Computed values

According to r²SCAN, Sc4InGaN6 [P2/m] has a volume of 11.3 Å³ per atom. At the GGA-PBEsol level, LiTe [P-1] shows a volume of 26.9 Å³ per atom. According to PET-MAD-S 1.6 (machine-learned potential), Cs4BiAsSb4 [#42] has a volume of 49.0 Å³ per atom. At the OFR2 level, MgPt5P [#123] shows a volume of 15.1 Å³ per atom. At the MS1 level, LaMg4Ge3 [#123] shows a volume of 22.0 Å³ per atom. At the MS0 level, TiMoGeSi3 [#5] shows a volume of 14.1 Å³ per atom. At the optB88-vdW level, TaAs (tantalum arsenide) [#109] (at 8 GPa) shows a volume of 17.0 Å³ per atom. According to r2SCAN+rVV10, ZrCo2BSi [#107] has a volume of 11.6 Å³ per atom. At the HSEsol level, Mg2ZnC3N6 [#12] shows a volume of 10.6 Å³ per atom. At the GGA-PBEsol level, Zr2Ta2Pt [#139] shows a volume of 18.5 Å³ per atom. According to SG4, Ir2Rh2Cu [#8] has a volume of 13.4 Å³ per atom. According to WC, SrInN [#129] has a volume of 20.5 Å³ per atom. At the GGA-PBEsol level, Au3PSe4 [#121] shows a volume of 24.2 Å³ per atom. In experiments on Ta3Au (Pm-3n), the volume is 17.78 Å³/atom (diffraction). According to SCAN, A15 Ta3Au has a volume of 17.2 Å³ per atom. According to r²SCAN, In2GaAl2N5 [Imm2] has a volume of 12.5 Å³ per atom. Experiment gives Ni2B (I4/mcm) at ambient pressure a volume of 8.82 Å³/atom (diffraction). According to HSE, Ni2B (dinickel boride) [#140] (at 3 GPa) has a volume of 8.4 Å³ per atom.